First-principles data

Crystal, Space group, Case, Method, Remark, Result, experiment
Sr₂CoB₂O₆, C2/m, "Lu atom occupying a Sr lattice site (Lu_Sr), 1 out of 6", r²SCAN+rVV10, not the ground state, total magnetization of the cell 8 Bohr magnetons; largest single-site spin moment (m_max) 2.482 Bohr magnetons, -
TaFe, Pm-3m, "(110) surface, slab thickness = 10.7 Å", DFT-LDA, -, surface energy γ 2.59 J/m², -
PdAu2Sn3, R-3c, "Ag substituting for Pd, 1 in 4", SOGGA, -, energy of substitution 1.06 eV, -
CuCd₂GaSe₄, Pmn2₁, -, DFT (r2SCAN), -, effective mass of electrons 0.08 m0, -
ordered In₀.₇₅Al₀.₂₅Sb, R3m, "P atom occupying a Sb lattice site (P_Sb) (site 4 of 4), 1 out of 16", hybrid DFT (HSE06), -, calculated largest gap near EF 0.542 eV; calculated energy gap between occupied and unoccupied states 0.542 eV, -
Hf₂VS₄Te₂, C2/m, "nanosheet, 1 ML", PBEsol+SOC, -, workfunction 5.40 eV, -
Y₄SiAs₂Se, I-4m2, "(100) surface, slab thickness = 5.7 Å", DFT-LDA, -, workfunction 4.05 eV, -
filled beta-Mn-type Mo₃Ni₂N, -, -, hybrid DFT (HSE06), -, enthalpy of formation -0.19 eV/atom, -
ordered SnS₀.₇₅Se₀.₂₅Te, Cm, "neutral Sn monovacancy (V_Sn) (site 3 of 3), simulation box of 48 atoms", OFR2, -, N(E) within ~0.4 eV of EF 0.329 states/eV per atom, -
Ta4Nb2TiC7, Cm, "neutral Nb vacancy (site 1 of 2), 42-atom cell, from the pure elements", r²SCAN+rVV10+SOC, doubtful: it includes the strain energy of another functional's geometry, formation energy 3.99 eV, -
Ag₂SnSe₂Te, Cm, "P atom occupying a Te lattice site (P_Te), 1 out of 6", DFT (PBEsol), -, energy of substitution 0.49 eV, -
Mg₃TiNi₄, P4/mmm, "Cu atom occupying a Ni lattice site (Cu_Ni) (9-fold site), 1 out of 16", r²SCAN+rVV10, -, energy of substitution 0.48 eV, -
GdNbO4, C2/c, -, SevenNet-0 (machine-learned potential), -, atomic volume 13.1 Å³/atom, -
PdNiP, P4/nmm, -, DFT (r2SCAN), -, atomic volume 12.8 Å³/atom, -
Ti₃CuAl₂, P2/m, "(001) surface, slab thickness = 20.5 Å", DFT (PBEsol), -, N(E) within ~0.2 eV of EF 1.083 states/eV per atom, -
CaMg₅Pt₆, Cmmm, "(010) surface, slab thickness = 19.1 Å", HSE03, -, N(E) within ~0.2 eV of EF 0.263 states/eV per atom, -
Fe₄RhNi₃, Pmma, -, BEEF-vdW, -, N(E) within ~0.4 eV of EF 0.965 states/eV per atom; electron spin polarization in an energy window around EF -48.55 %; largest single-site spin moment (m_max) 2.744 Bohr magnetons, -
Cu4GaP10, R3m, "neutral Cu vacancy (4-fold site), 30-atom cell", DFT-LDA, -, N(E) within ~0.4 eV of EF 0.428 states/eV per atom, -
CsSrN₉, C2/c, -, hybrid DFT (HSE06), -, length of lattice vector a 9.341 Å; b-axis length 10.25 Å; lattice parameter c 9.073 Å, -
Ti₅Ru₄Rh, P4/mmm, "(110) surface, slab thickness = 6.5 Å", DFT (r2SCAN), -, average nearest-neighbor distance 2.591 Å; z_max − z_min of the slab's atomic positions 4.414 Å; minimum atomic pair distance r_min 2.520 Å, -
Co₅Pd₂, C2/m, "(100) surface, slab thickness = 8.4 Å", PBEsol+DMFT, -, largest paramagnetic-state d-shell local moment at long times 1.741 Bohr magnetons; maximum instantaneous local moment of a d shell 1.933 Bohr magnetons; effective mass enhancement 4.285, -
AlB2-type tantalum diboride, -, -, DFT (r2SCAN), -, atomic volume 9.1 Å³/atom, volume = 8.93 Å³/atom (diffraction)
Fe₅Co₃B₄, Cm, "Zn atom occupying a Fe lattice site (Zn_Fe) (site 4 of 5), 1 out of 15", DFT (r2SCAN), -, N(E) within ~0.4 eV of EF 0.501 states/eV per atom; electron spin polarization in an energy window around EF -50.88 %; total magnetization of the cell 44.01 Bohr magnetons; largest single-site spin moment (m_max) 2.674 Bohr magnetons, -
KNa₂VO₄, I-42m, "(100) surface, slab thickness = 11.5 Å", hybrid DFT (HSE06), -, calculated min. direct gap 5.090 eV, -